Calculated properties

When orthorhombic Ni4AlGe in Pmc21 is calculated with PBE, the energy of formation is -0.41 eV per atom.
We ran AM05 on hexagonal HfZrCN in P-6m2 and found that its volume is 12.1 Å³ per atom.
When trigonal Au3Ag2 in P-3m1 is calculated with PBEsol, the volume is 19.1 Å³ per atom.
When InGa3N2Sb2 in Cm is calculated with PBEsol, the volume is 19.7 Å³ per atom.
When monoclinic Li6Fe5NiO12 in C2/m is calculated with PBE+U, the net moment is 1.08 μB per atom.
When monoclinic Mg2CdZn3O6 in Cm (biaxially strained by +0.5% in the (001) plane) is calculated with MACE-MPA-0 (machine-learned potential), the volume is 13.1 Å³ per atom.
When tetragonal B12PbGe in P4/mmm is calculated with PBE, the density is 4.644 g/cm³, the mean distance to the nearest neighbour is 1.886 Å, the lattice constant a is 4.184 Å, the lattice constant c is 8.366 Å and the mean distance from the Ge site to its 24 nearest neighbours is 3.063 Å.
We ran r2SCAN on Nb7Co6 in R-3m and found that its volume is 14.3 Å³ per atom.
We ran PBE on triclinic Li2NiW2O8 in P-1 (biaxially strained by +1% in the (010) plane) and found that its net moment is 0.15 μB per atom.
When monoclinic WMoS2Se2 in Pm (biaxially strained by -1% in the (001) plane) is calculated with GFN1-xTB (tight binding), the calculated smallest direct gap is 1.496 eV. In the lab, WMoS2Se2 (alloy, P63/mmc) shows an optical gap of 1.74 eV (nanostructure, UV-Vis absorbance).
When gray antimony (Sb) (ε_biax = -2.25% in the (10-10) plane, all other strains zero) is calculated with r2SCAN (remark: doubtful: the k-mesh, or the interpolation on it, may be too coarse), the density of states within about 0.2 eV of the Fermi level is 0.108 states/eV per atom.
We ran PBEsol on Y2PtZn in P4/mmm and found that its bulk modulus is 87 GPa.